Computed values

Re₂IrNi₃Ga₂ (P4̄m2) / LDA / formation energy: -0.01 eV per atom
RuAsS (P2₁) / HSE06 (remark: doubtful: it includes the strain energy of another functional's geometry) / formation energy: -0.70 eV per atom
CsCl-type YAs (Pm-3m) / PET-OMat-S (machine-learned potential) / formation energy: -1.06 eV per atom [measured: YAs (Fm-3m): formation enthalpy = -1.68 eV/atom (298 K, thermochemical tables)]
BaSrMgS₂I₂ (Cmmm) / PBEsol / formation energy: -1.87 eV per atom
MgPb3S3Se (Pmmm) / PET-MAD-S 1.6 (machine-learned potential) / formation energy: -0.86 eV per atom
RhAu₄ (Immm) / r2SCAN / formation energy: 0.10 eV per atom
WMo2VO8 (P2/m) / LDA (remark: doubtful: it includes the strain energy of another functional's geometry) / formation energy: -2.46 eV per atom
PdHBr₆ (C2/m) / r2SCAN+D3(BJ) / formation energy: -0.34 eV per atom
TiV3SSe7 (Pm) / r2SCAN+D3(BJ) / formation energy: -0.94 eV per atom
PbHgSe₂ (R3̄m) / HSE06 (remark: doubtful: it includes the strain energy of another functional's geometry) / formation energy: -0.34 eV per atom
In₂AlAs₂Sb (P3̄m1) / PET-OMat-S (machine-learned potential) / formation energy: -0.05 eV per atom
VMoNbS₆ (Cm) / r2SCAN+D3(BJ) (remark: doubtful: it includes the strain energy of another functional's geometry) / formation energy: -1.13 eV per atom
Ag2BrI (P4/mmm) / PBEsol+D3 / formation energy: -0.53 eV per atom
Ba₂PdTe (R3̄m) / MACE-MPA-0 (machine-learned potential) / formation energy: -1.06 eV per atom
InYTe₂ (Cccm) / HSE06 (remark: doubtful: it includes the strain energy of another functional's geometry) / formation energy: -0.91 eV per atom
Zr₂FeGaC (P4/mmm) / vdW-DF2 (remark: not the ground state) / formation energy: -0.41 eV per atom
NbTa₂SiC₄ (P3m1) / r2SCAN / formation energy: -0.10 eV per atom
C₉H₁₀As₂ (P2₁) / SCAN+rVV10 (remark: doubtful: it includes the strain energy of another functional's geometry) / formation energy: 0.15 eV per atom
GdGaO3 (Pm-3m) / PBEsol / formation energy: -2.60 eV per atom
TaS2 (R-3m) / optB88-vdW / formation energy: -1.32 eV per atom [measured: TaS2 (hexagonal): formation enthalpy = -354 kJ/mol (298 K)]
LuTiNO₂ (Imma) / PBEsol / formation energy: -2.67 eV per atom
YLaAl4 (F-43m) / r2SCAN / formation energy: -0.54 eV per atom
C₃H₇NO₂ (P1̄) / LDA (remark: doubtful: it includes the strain energy of another functional's geometry) / formation energy: -0.62 eV per atom [measured: formation enthalpy = -517.1 kJ/mol]
C₈H₆N₂O₂S₄ (P1̄) / BEEF-vdW / formation energy: -0.19 eV per atom